With r²SCAN+rVV10, we obtain for Cu3In3Te4I4 (P-4) a net spin moment of 0.00 μB per atom. Calculations on H$_{2}$NaP (Imm2, No. 44) with r2SCAN yield a formation energy per atom of -0.25 eV per atom. Calculations on CdPd$_{5}$Se (P4/mmm, No. 123) with r²SCAN, from the optical spectrum yield a free-carrier plasma frequency ω$_{p}$ of 3.16 eV. Calculations on H$_{4}$LaPd$_{2}$Sr (P4/mmm, No. 123) with r2SCAN yield a cell volume per atom of 13.8 Å3/atom. Calculations on CuZnAl (P-3m1) with r2SCAN yield a formation energy per atom of -0.03 eV per atom. Calculations on Au$_{3}$RbSe$_{2}$ (P-3m1, No. 164) with r²SCAN+rVV10 yield a formation energy per atom of -0.44 eV per atom. With r2SCAN, we obtain for Sr2CaSb2 (P-3m1) a formation energy per atom of -1.19 eV per atom. Calculations on RuTe$_{2}$ (Pa-3, No. 205) with r2SCAN yield a net spin moment of 0.00 μB per atom. Calculations on AuCrSe4 (P2/m) with r2SCAN yield a formation energy per atom of -0.41 eV per atom. Calculations on Na$_{2}$S$_{4}$TaTi (P2/m, No. 10) with r2SCAN yield a cell volume per atom of 18.2 Å3/atom. Calculations on LiPdSb (F-43m) with r²SCAN+rVV10 yield a net spin moment of 0.00 μB per atom. Calculations on Hf$_{2}$Li$_{10}$MoN$_{8}$ (P2$_{1}$/m, No. 11) with r2SCAN yield a formation energy per atom of -1.06 eV per atom. With r²SCAN+rVV10, we obtain for BiCl3 (P-3) a formation energy per atom of -1.22 eV per atom. Experimentally, BiCl3 (phase not stated) has a formation enthalpy of -379.1 kJ/mol (298 K). With HSE06, we obtain for KLiTe (P4/nmm, No. 129) a cell volume per atom of 30.0 Å3/atom. Measurements on it find a volume of 30.12 Å³/atom (diffraction). Calculations on Al$_{2}$O$_{4}$Sr (I422, No. 97) with r2SCAN yield a cell volume per atom of 13.8 Å3/atom. Experimentally, Al2O4Sr (P21) has a volume of 13.71 Å³/atom (diffraction). With a calculation of effective masses (r²SCAN on HSE06's structure, without spin-orbit coupling), we obtain for Al$_{2}$MgO$_{4}$ spinel (Fd-3m, No. 227) an average hole effective mass of 3.81 m_e, an electron effective mass for density of states calculations of 0.40 m_e, a lightest principal electron mass of 0.40 m_e, an electron effective mass in the heaviest direction of 0.40 m_e, an energy of the next band above the CBM at the same k-point, relative to the CBM of 2.87 eV and a valence-band DOS effective mass of 16.23 m_e. Calculations on Hf2TcIr (Fm-3m) with PBEsol yield an intrinsic (phonon-limited) resistivity along the easy transport direction at room temperature of 6.83 uOhm cm, a maximum-to-minimum directional resistivity ratio of 1.00, a phonon-limited electrical resistivity at 77 K from the Ziman formula of 0.95 uOhm cm, a phonon-limited TCR at room temperature of 0.367 % per K, a τ$_{Drude}$(300 K) of 49.7 fs and an unscreened plasma energy ħω_p calculated with the PBEsol functional of 3.79 eV. With PBEsol, we obtain for AuNa$_{2}$ (I4/mcm, No. 140) an intrinsic (phonon-limited) resistivity along the easy transport direction at room temperature of 2.00 uOhm cm, a maximum-to-minimum directional resistivity ratio of 5.14, a phonon-limited electrical resistivity at 77 K from the Ziman formula of 0.90 uOhm cm, a phonon-limited TCR at room temperature of 0.345 % per K, a τ$_{Drude}$(300 K) of 33.1 fs and an unscreened plasma energy ħω_p calculated with the PBEsol functional of 5.85 eV. Calculations on alpha-GeMg$_{2}$O$_{4}$ with HSE06 (remark: without LO-TO splitting) yield a highest-frequency Γ mode without LO–TO splitting of 811 cm⁻¹. In experiments on GeMg2O4 (Fd-3m), the highest zone-centre phonon is 777 cm⁻¹ (powder, Raman). Calculations on AlBaLiSb$_{2}$ (I-4m2, No. 119) with r2SCAN yield a cell volume per atom of 28.2 Å3/atom. Calculations on I$_{3}$Li (P-62m, No. 189) with r²SCAN+D4 yield a ρ of 4.13 g/cm³, an energy above the convex hull of competing phases of 108 meV per atom and a N(E$_{F}$) of 0.14 per eV per atom. Calculations on ScSrTl$_{2}$ (Fm-3m, No. 225) with r2SCAN yield a cell volume per atom of 27.9 Å3/atom. Calculations on Cd$_{4}$KP$_{3}$ (R-3m, No. 166) with r²SCAN+rVV10 yield a formation energy per atom of -0.29 eV per atom. Calculations on AsO$_{8}$PSb$_{2}$ (Pm, No. 6) with r2SCAN yield a net spin moment of 0.00 μB per atom. With r²SCAN+rVV10, we obtain for Cs$_{2}$F$_{2}$O$_{2}$Zr (I4/mmm, No. 139) a net spin moment of 0.00 μB per atom. Calculations on Al$_{2}$S$_{2}$Te (Imm2, No. 44) with r²SCAN+rVV10 yield a ρ of 3.32 g/cm³ and an atomization energy per atom of 4.18 eV per atom. Calculations on CuPSe$_{3}$ (P-31m, No. 162) with r2SCAN yield a cell volume per atom of 21.4 Å3/atom. Calculations on Br$_{4}$IrO$_{2}$Os (C2/m, No. 12) with optB86b-vdW yield a cell volume per atom of 20.9 Å3/atom. Calculations on Cl$_{8}$Li$_{3}$NaZn$_{2}$ (R-3m, No. 166) with r²SCAN, of the electrons alone, at long wavelengths yield a birefringence δ of 0.013 and an index of refraction (n) of 1.702. With HSE06+D3, we obtain for S$_{2}$Sn (Pc, No. 7) a formation energy per atom of -0.45 eV per atom. Experimentally, S2Sn (hexagonal, P-3m1) has a formation enthalpy of -153.6 kJ/mol (298.15 K). Calculations on HfZr2CdB4 (P-6m2) with phonons alone in r²SCAN, at 300 K yield a r2SCAN electron mean free path at room temperature of 7.8 nm. With r2SCAN, we obtain for F$_{4}$K$_{3}$Tl (R3m, No. 160) a minimum optical vibrational frequency of 32 cm⁻¹ and a negative-permittivity bandwidth in the 30–330 cm⁻¹ range of 152 cm⁻¹.